Calculated properties

[MS1] RbN3 (rubidium azide) [#123]: mean atomic volume = 20.4 Å³ per atom
[DFT-HSE06] AlNbO4 (aluminum orthoniobate) [#65], +3% uniaxial deformation along [100]: mean atomic volume = 10.5 Å³ per atom
[optB88-vdW] MgNbPt2 [#123]: mean atomic volume = 16.2 Å³ per atom
[PET-OMat-S (machine-learned potential)] ZrZn [Pnma]: mean atomic volume = 18.9 Å³ per atom [experimental value: ZrZn (Pm-3m): volume 18.56 Å³/atom (diffraction)]
[DFT-HSE06] HgPb3Se3Te [#160]: mean atomic volume = 32.4 Å³ per atom
[MACE-MPA-0 (machine-learned potential)] MnVCo6Ga4 [C2/m]: mean atomic volume = 12.0 Å³ per atom
[CHGNet 0.3.0+D3(BJ) (machine-learned potential)] MgBe2SeS2 [Cc], -1.2% uniaxial strain along [001]: mean atomic volume = 17.1 Å³ per atom
[WC] AgInSiSe4 [I-4]: mean atomic volume = 24.8 Å³ per atom
[DFT-PBEsol] stannite Cu2HgSnTe4: mean atomic volume = 29.5 Å³ per atom
[DFT-PBEsol] Y2SnS4 [#12]: mean atomic volume = 25.7 Å³ per atom
[rVV10] monoclinic nitrogen(IV) oxide, pressurized to 2 GPa: mean atomic volume = 11.4 Å³ per atom [experimental value: NO2 (P21/c) at ambient pressure: volume 13.54 Å³/atom (228 K, diffraction)]
[MS-B86bl] ordered Mg0.75Cd0.25 [#221]: mean atomic volume = 22.2 Å³ per atom